Calculated properties

Calculations on NbMo7 in C2/m with DFT-LDA yield a mean atomic volume of 15 Å³ per atom.
In experiments on SnO (P4/nmm), the band gap is 0.7 eV (indirect, approximate). Calculations on tin monoxide in Pmn21 with HSE06@PBE yield a theoretical band gap Eg of 2.0 eV.
With GGA-PBEsol, we obtain for CoNiGe2 in P21 (with the lattice vectors of CoPdGe2) a mean nearest-neighbor separation of 2.382 angstrom and an average nearest-neighbor distance at the 13-coordinate Ni site of 2.748 angstrom.
Measurements on unstrained Sc (hcp, P63/mmc) find a = 3.309, c = 5.256 Å. Measurements on unstrained Sc (α, P63/mmc) find a density of 2.99 g/cm³ (293 K). Calculations on α-scandium (biaxial ε∥ = +1.5%, (10-10) plane) with r²SCAN yield a cell parameter along the c axis of 5.269 angstrom, a density ρ of 2.940 g/cc, a mean nearest-neighbor separation of 3.260 angstrom, a distance from scandium to the closest atom in its first coordination shell of 3.260 angstrom, a d_max from Sc to its first coordination shell of 3.379 angstrom and an ε⊥ (normal to the (10-10) plane) of -1.065 %.
With TPSS, we obtain for SrAg2ZrSn2 in R3m (biaxial ε∥ = -1.6%, (0001) plane) a theoretical band gap Eg of 0.0 eV.
With GGA-PBE, we obtain for ordered Sn0.25Si0.75C in Amm2 (uniaxial strain ε = +1.5% along [001]) a lattice parameter a of 3.206 angstrom, a lattice constant b of 6.431 angstrom, a cell parameter along the c axis of 9.269 angstrom, a density ρ of 4.362 g/cc, a mean nearest-neighbor separation of 1.929 angstrom and a distance from silicon to the closest atom in its first coordination shell of 1.858 angstrom.
With GGA-PBE, we obtain for face-centered cubic platinum (biaxial ε∥ = +1.2%, (111) plane) an electronic density of states at the Fermi level N(EF) of 1.822 states/eV per atom and an average Fermi velocity of 4.305 10⁵ m/s.
With GGA-PBEsol, we obtain for Fe3Ni3Se4 in Cm a density ρ of 6.971 g/cc, a mean nearest-neighbor separation of 2.363 angstrom, a lattice parameter a of 8.572 angstrom, a lattice constant b of 8.302 angstrom, a cell parameter along the c axis of 4.415 angstrom and an interaxial angle β in the conventional cell of 90.38 degrees.
With GGA-PBEsol, we obtain for alpha-tungsten carbide an electronic density of states near the Fermi level (within about 0.2 eV) of 0.145 states/eV per atom.
With r2SCAN+D3(BJ), we obtain for ordered In0.5Ga0.5Se in R3m (at 6 GPa) a lowest optical phonon frequency at Γ (imaginary shown as negative) of 52.79 cm⁻¹.
In the lab, Co (Fm-3m) shows a Young's modulus of 199.7 GPa (β (fcc), 298 K) and a C11 of 225 GPa (298 K). In the lab, Co (P63/mmc) shows a shear modulus of 75 GPa. Calculations on cobalt in Fm-3m with DFT-LDA yield an electronic density of states near the Fermi level (within about 0.2 eV) of 1.267 states/eV per atom, an average Fermi velocity of 3.435 10⁵ m/s, a spin polarization P close to the Fermi level of -53.92 %, a G_VRH of 124.2 GPa, an E_VRH of 321.9 GPa and an elastic constant C11 of 357.9 GPa.
Experimentally, AlN (P63mc) has a volume of 10.43 Å³/atom (diffraction). Calculations on aluminum nitride in P63/mmc (P63/mmc before relaxation) with RPBE yield a mean atomic volume of 9 Å³ per atom.
With GGA-PBEsol, we obtain for ordered Sn0.3Si0.7 in R3m (-3% biaxial strain in (0001), no Poisson relaxation) an electronic density of states near the Fermi level (within about 0.2 eV) of 0.106 states/eV per atom, a strain energy of 24.55 meV/atom and an average in-plane normal stress (+ tensile, − compressive) of -5.791 GPa.
Measurements on Cu2O (Pn-3m) find a C44 of 13.6 GPa (cuprite, 293 K), a Poisson's ratio of 0.453 (Cu2O type, 293 K, Hill average from single-crystal elastic constants, ultrasonic pulse) and a longitudinal speed of sound of 4.5 km/s (single crystal). With GGA-PBEsol, we obtain for Cu2O in Pn-3m an elastic constant C44 of 4.64 GPa, a νH of 0.479 and an aggregate compressional wave velocity VP of 4.683 km s⁻¹.
With SevenNet-0 (machine-learned potential), we obtain for Ba3ZrSn2O9 in P4/mmm a compression modulus of 142 GPa.
Calculations on GaAl3AsSb3 in Cm (+1% biaxial strain in the (100) plane) with PBE+D3(BJ) yield an electron effective mass of 0.05 mₑ.